Computed values

* Sr2Cd2SiGe [P4mm], on the lattice of Sr2Mg2SiGe: HSE06 computed energy gap 0.00 eV
* P$_{3}$SbSn$_{2}$Zn$_{2}$ [C2, monoclinic]: r2SCAN0+SOC computed energy gap 1.88 eV
* Al$_{2}$AsIn$_{2}$Sb$_{3}$ [Pmm2, orthorhombic], lattice fixed to that of In$_{2}$Ga$_{2}$AsSb$_{3}$: HSE12s+SOC computed energy gap 0.82 eV
* AlGa [R-3m], on the lattice of MgGa: HSE06 computed energy gap 0.00 eV
* Pb$_{5}$Sn$_{3}$ [R3m, rhombohedral]: HSE06 computed energy gap 0.00 eV
* CFLaO$_{3}$ [P$\bar{6}$2m, hexagonal]: r2SCAN+D3(BJ)-ATM computed energy gap 4.90 eV
* TiCrNiAl [F-43m]: PBEsol+SOC computed energy gap 0.00 eV
* BeZnCd2S2Se2 [Pm]: evGW0@r2SCAN computed energy gap 2.95 eV
* HP-Bi$_{2}$O$_{3}$ [P31c, trigonal], (10$\bar{1}$0) in-plane biaxial strain of -1.6%: HSE06 computed energy gap 2.69 eV [measured: unstrained Bi2O3 (tetragonal): band gap = 2.78 eV]
* CuNa$_{2}$RbS$_{2}$ [I4/mmm, tetragonal]: PBEsol computed energy gap 1.85 eV
* Mn2InGa [P4/mmm], on the lattice of Ti2InGa: HISS computed energy gap 0.00 eV
* Ca$_{2}$H$_{6}$Ru [Fm$\bar{3}$m, cubic]: GW (G₀W₀@PBE) computed energy gap 3.86 eV
* Cd$_{2}$Hg$_{3}$STe$_{4}$ [Cm, monoclinic]: HSE06 computed energy gap 0.38 eV
* MgSSeZn [R3m, rhombohedral]: PBEsol computed energy gap 1.56 eV
* IrLa$_{2}$Pd [Amm2, orthorhombic]: HISS computed energy gap 0.00 eV
* Ca$_{3}$Cl$_{3}$S$_{2}$SeTl$_{3}$ [Cm, monoclinic], -2% [100] uniaxial strain: HSE06 computed energy gap 3.20 eV
* Cd$_{2}$ClI$_{2}$MgSb [Pm, monoclinic]: r2SCAN computed energy gap 1.10 eV
* GaNiSrZn [R3m, rhombohedral], lattice fixed to that of SrAgZnGa: WC computed energy gap 0.00 eV
* CaMg6In2 [P4/mmm]: HSE06 computed energy gap 0.00 eV
* MgCdHg2Se4 [I-42m], -1.6% uniaxial strain along [100]: PBE0 computed energy gap 1.67 eV
* CaCu$_{2}$SiTe$_{4}$ [I$\bar{4}$2m, tetragonal]: HSEsol computed energy gap 1.62 eV
* Sc2CH2 [P-3m1]: r2SCAN+D3(BJ) computed energy gap 0.00 eV
* Cu$_{2}$GaInTe$_{4}$ [I$\bar{4}$, tetragonal]: DD-PBE0 computed energy gap 0.76 eV [measured: Cu2GaInTe4 (alloy, I-42d): band gap = 1.27 eV (film, optical absorption)]
* Ag$_{2}$CdSe$_{4}$Si [I$\bar{4}$2m, tetragonal], +1% [001] uniaxial strain: MS2 computed energy gap 0.68 eV